With DFT (r2SCAN), we obtain for Sr2CN2Cl2 in C2/m a theoretical minimum direct energy gap of 5.11 eV.
Calculations on Na2O in Fm-3m with DFT (r2SCAN) yield a theoretical minimum direct energy gap of 2.62 eV.
Calculations on Th2S3-type Ti2O3 in Pnma with r2SCAN+U yield a theoretical minimum direct energy gap of 0.88 eV.
With r2SCAN+rVV10, we obtain for ErCsS2 in R-3m (remark: 4f levels left out) a theoretical minimum direct energy gap of 3.03 eV.
With r2SCAN+rVV10, we obtain for C2H6KN4O4P in Fdd2 a theoretical minimum direct energy gap of 5.91 eV.
Calculations on mixed-valence perovskite AuCsI3 with r2SCAN+rVV10 yield a theoretical minimum direct energy gap of 0.56 eV and a theoretical Eg^SOC of 0.49 eV. Experiment gives AuCsI3 (I4/mmm) a band gap of 1.31 eV (mixed-valence double perovskite, direct) and a band gap of 1.06 eV (powder, optical absorption edge).
Calculations on Cr3RbO8 in C2/m with r2SCAN+U yield a theoretical minimum direct energy gap of 2.04 eV.
With DFT (r2SCAN), we obtain for K3Ta3O12B2 in P-62m a theoretical minimum direct energy gap of 3.33 eV and a theoretical Eg^SOC of 3.22 eV. Experiment gives it a band gap of 4.0 eV (tungsten bronze) and a band gap of 4.0 eV (powder, polymerisable complex gel synthesis).
Calculations on SnBi3Ag3S8 in R-3m with DFT (r2SCAN) yield a theoretical minimum direct energy gap of 1.22 eV and a theoretical Eg^SOC of 0.48 eV.
Calculations on CeSF in P4/nmm with DFT (r2SCAN) yield a theoretical minimum direct energy gap of 0.15 eV.
With r2SCAN+rVV10, we obtain for UO2(SeO3) in P21/m a theoretical minimum direct energy gap of 2.43 eV and a theoretical Eg^SOC of 2.04 eV.
Calculations on Zr6Ag7F31 in R-3 with DFT (r2SCAN) yield a theoretical minimum direct energy gap of 3.31 eV.
Calculations on Ag2SiSe3 in Cc with r2SCAN+rVV10 yield a theoretical minimum direct energy gap of 1.66 eV.
Calculations on ordered Mg0.2Zn0.8S in P3m1 with DFT (r2SCAN) yield a theoretical minimum direct energy gap of 2.81 eV.
Calculations on KMnP in P4/nmm with DFT (r2SCAN) yield a theoretical minimum direct energy gap of 1.40 eV.
Calculations on Ba2HoTaO6 in I4/m with DFT (r2SCAN) (remark: 4f levels left out) yield a theoretical minimum direct energy gap of 4.08 eV, a theoretical Eg^SOC of 3.97 eV and a theoretical spin-orbit-corrected direct band-gap energy of 3.97 eV.
With DFT (r2SCAN), we obtain for Zr4MgO9 in C2/m a theoretical minimum direct energy gap of 4.38 eV.
With r2SCAN+U, we obtain for Na2Ni(SeO4)2·2H2O in P-1 a theoretical minimum direct energy gap of 4.16 eV.
Calculations on Cr2SrK2O8 in R-3m with DFT (r2SCAN) yield a theoretical minimum direct energy gap of 3.29 eV.
With r2SCAN+U, we obtain for Zr2CoNaF11 in C2/m a theoretical minimum direct energy gap of 4.06 eV.
Calculations on BaZr4P6O24 in R-3 with DFT (r2SCAN) yield a theoretical minimum direct energy gap of 5.27 eV.
Calculations on CsFe(SO4)2 in P-3 with r2SCAN+U yield a theoretical minimum direct energy gap of 2.60 eV.
Calculations on MnBiCa2O6 in Cmc2_1 with r2SCAN+U yield a theoretical minimum direct energy gap of 1.95 eV and a theoretical Eg^SOC of 1.87 eV.
Calculations on NH4BeF3 in P2_1/c with r2SCAN+rVV10 yield a theoretical minimum direct energy gap of 7.65 eV.
Calculations on ReNa5O6 in C2/m with DFT (r2SCAN) yield a theoretical minimum direct energy gap of 2.73 eV and a theoretical Eg^SOC of 2.64 eV.
Calculations on W2VCrO8 in Cmmm with r2SCAN+U yield a theoretical minimum direct energy gap of 0.70 eV and a theoretical Eg^SOC of 0.60 eV.
With r2SCAN+rVV10, we obtain for brucite-type CdO2H2 a theoretical minimum direct energy gap of 2.62 eV.
Calculations on Sr6YGa(BO3)6 in R-3 with DFT (r2SCAN) yield a theoretical minimum direct energy gap of 5.49 eV.
With DFT (r2SCAN), we obtain for RbCa(NH2)3 in C2/c a theoretical minimum direct energy gap of 2.73 eV.
Calculations on TaSnF7 in P2_1/m with DFT (r2SCAN) yield a theoretical minimum direct energy gap of 4.66 eV and a theoretical Eg^SOC of 4.49 eV.
With r2SCAN+rVV10, we obtain for elpasolite YNaCs2Br6 a theoretical minimum direct energy gap of 4.69 eV.
Calculations on YPO4 in P21/c with DFT (r2SCAN) yield a theoretical minimum direct energy gap of 6.42 eV. In experiments on YPO4 (I41/amd), the optical gap is 8.55 eV (powder, 7 K, exciton peak in VUV luminescence excitation spectrum).